First-principles data

compound	symmetry	case	functional	remark	result	measured
Na2TiF6	P-31m	-	rMS-RPBEl	-	E_form -3.1 eV per atom	-
rhombohedral InZnAsTe	R3m	-	TASK	-	CBM effective mass 0.08 m₀	-
Ba2H2O2ClBr	P3m1	-	HSE06	-	volume 23 Å³ per atom	-
triclinic AlInMgSe3S	P1	-	PBEsol	-	transverse acoustic velocity vT in polycrystalline form 2.009 km s⁻¹; Debye temperature from elastic constants 225.4 K	-
FeSi2	P4/mmm	+1% uniaxial strain along [001]	LDA	-	volume 12 Å³ per atom	unstrained FeSi2 (P4/mmm): volume = 12.88 Å³/atom (diffraction)
rhombohedral NaGeCl3	R3c	-	r2SCAN	-	CBM effective mass 1.08 m₀	-
rhombohedral Cd3BeTeS3	R3m	-	HSE12	-	volume 24 Å³ per atom	-
tetragonal titanium tantalum niobium germanide (TiTaNb2Ge2)	P4mm	-	SevenNet-0 (machine-learned potential)	-	volume 17 Å³ per atom	-
hexagonal titanium palladium germanide (TiPdGe)	P-62m	-	MS1	doubtful: it includes the strain energy of another functional's geometry	E_form -0.8 eV per atom	-
orthorhombic Cd5SeTe4	Imm2	-	r2SCAN	without LO-TO splitting	highest Γ-point phonon frequency 177 cm⁻¹	-
triclinic Sn3ZrTe5Se3	P1	-	rVV10	-	volume 31 Å³ per atom	-
triclinic PdS2Cl6	P-1	4 GPa	r²SCAN+D3(BJ)	without LO-TO splitting	highest Γ-point phonon frequency 510 cm⁻¹	-
MoNi2Al	P63/mmc	-	r2SCAN	-	density of states within about 0.2 eV of the Fermi energy 0.874 states/eV per atom	-
tetragonal hafnium tungsten vanadium carbide (HfW2VC4)	P4/mmm	-	PBEsol	-	density of states within about 0.2 eV of the Fermi energy 0.444 states/eV per atom; isotropic shear modulus μ (Hill approximation) 215.9 GPa; E_Hill 533.4 GPa; stiffness matrix element C11 725.6 GPa; stiffness matrix element C12 132.9 GPa; stiffness matrix element C13 138.9 GPa	-
rhombohedral Hg7S6Se	R3m	-	Stillinger-Weber (force field)	-	volume 26 Å³ per atom	-
hexagonal potassium lanthanum oxide (KLaO2)	P63/mmc	-	PBEsol	-	low-frequency dielectric constant 18	-